Simulation summary

DFT (PBEsol) gives VCo2Ge (#225) (at 4 GPa) a lattice parameter a of 5.658 Å, a calculated density of 8.853 g/cc, an average distance from each atom to its closest neighbor of 2.450 Å, a min. Ge–1NN distance of 2.450 Å, a largest Ge–ligand distance in the first coordination shell of 2.450 Å and a change in cell volume of -1.708 %.

DFT (PBE) predicts that WAl4 (#8) (remark: doubtful) has a D(E) averaged from about 0.4 eV below to about 0.4 eV above EF of 0.283 states/eV per atom.

DFT (PBE) predicts that Hf2RuNi (#123) has a volume per atom of 16.7 Å³/atom.

r2SCAN+rVV10 gives Tl6SiGeF14 (#65) a calculated electronic band gap of 3.86 eV.

r2SCAN meta-GGA gives TiSiO4 (#3) (+0.8% strain applied along the [010] axis) a calculated minimum vertical band gap of 4.480 eV.

When PtAs2 (Pa-3) is measured, the volume is 17.70 Å³/atom (diffraction). r2SCAN meta-GGA gives sperrylite (PtAs2) a volume per atom of 18.1 Å³/atom.

In experiments on S (Fddd), the bulk modulus is 7.8 GPa (298 K). PET-MAD-S 1.6 (machine-learned potential) gives S (P3221) (remark: doubtful: it relaxed to a cell whose proportions differ from the given one's by over 8%) a bulk elastic modulus of 10 GPa.

Experimentally, unstrained TiO2 (anatase, I41/amd) has an electron mass of 1 m_e (single crystal). DFT (PBEsol) gives TiO2 (#60) (in the unit cell of GeO2) a CBM effective mass of 1.25 m_e.

In experiments on unstrained MnRhNiSn (L2_1 Heusler, Fm-3m), the saturation moment per atom is 1.01 μB. DFT (PBEsol) predicts that MnRhNiSn (#216) ((111)-plane biaxial strain: +1%) has a magnetic moment per atom of 1.05 μB per atom.

DFT (PBE) gives CdSiAs2 (#156) a D(E) averaged from about 0.2 eV below to about 0.2 eV above EF of 0.371 states/eV per atom and a Fermi velocity averaged over the Fermi surface of 3.836 10⁵ m/s.

PET-MAD-S 1.6 (machine-learned potential) gives MgZrRuIn (#99) (-1.5% strain applied along the [110] axis) an energy difference ΔE with respect to the unstrained lattice of 1.817 meV per atom and an axial stress under uniaxial loading (tensile positive) of -1.885 GPa.

r2SCAN meta-GGA gives CsCl-type ZrRu ((001)-plane biaxial strain: +1.2%) (remark: without LO-TO splitting) a highest optical phonon frequency at Γ of 180 cm⁻¹.

DFT (PBE) predicts that PtNiGe (Pm) (-1.6% biaxial strain in the (010) plane) has a largest Ge–ligand distance in the first coordination shell of 2.876 Å and a (010) out-of-plane strain of 2.632 %.

CHGNet 0.3.0 (machine-learned potential) predicts that Ag2Cu3NiSn2 (Amm2) (-1% biaxial strain in the (001) plane) has an energy difference ΔE with respect to the unstrained lattice of 0.588 meV per atom and a mean in-plane stress σ∥ (positive = tensile) of -0.599 GPa.

MACE-MPA-0 (machine-learned potential) gives Ta2WTiO8 (Pm) (remark: doubtful: it relaxed to a cell whose proportions differ from the given one's by over 8%) a bulk elastic modulus of 168 GPa.

DFT (PBEsol) predicts that HfMoN2 (#58) has a lattice parameter a of 5.028 Å, a unit-cell parameter b of 5.736 Å, a c of 2.968 Å, a calculated density of 11.74 g/cc, an average distance from each atom to its closest neighbor of 2.216 Å and a min. N–1NN distance of 2.215 Å.

SevenNet-0 (machine-learned potential) gives FeCoF4 (#65) ([010] axis strained by -2.4%, remaining dimensions unchanged) an energy difference ΔE with respect to the unstrained lattice of 3.617 meV per atom and an axial stress under uniaxial loading (tensile positive) of -3.957 GPa.

DFT-LDA predicts that D019 YAl3 (#194) ((0001)-plane biaxial strain: -1.2%) (remark: doubtful) has an energy difference ΔE with respect to the unstrained lattice of 3.106 meV per atom.

DFT (PBEsol) predicts that Mg2ZnO3 (#164) (+0.8% strain applied along the [0001] axis) has a direction-averaged hole mass mh (harmonic mean) of 1.063 m_e, an energy difference ΔE with respect to the unstrained lattice of 0.590 meV per atom and an axial stress under uniaxial loading (tensile positive) of 2.337 GPa.

DFT (PBE) predicts that ordered Mg0.75Zn0.25O (#44) ([100] axis strained by +2%, remaining dimensions unchanged) has an average distance from each atom to its closest neighbor of 2.043 Å, a min. Mg–1NN distance of 2.036 Å and a largest Mg–ligand distance in the first coordination shell of 2.155 Å.

DFT (PBE) predicts that ScPt3B (Pm-3m) has an E_form of -0.64 eV per atom.

Measurements on MnH2O2 (P-3m1) find a volume of 8.20 Å³/atom (300 K, diffraction). r2SCAN+rVV10 gives pyrochroite MnH2O2 (#164) (remark: not the ground state) a volume per atom of 8.6 Å³/atom.

PBE+D3(BJ) predicts that ordered InSe0.5S0.5 (#164) has a CBM effective mass of 0.10 m_e.

Measurements on Cs2Se3 (Cmc21) find a volume of 37.86 Å³/atom (diffraction). r2SCAN meta-GGA gives Cs2Se3 (#36) a volume per atom of 39.2 Å³/atom.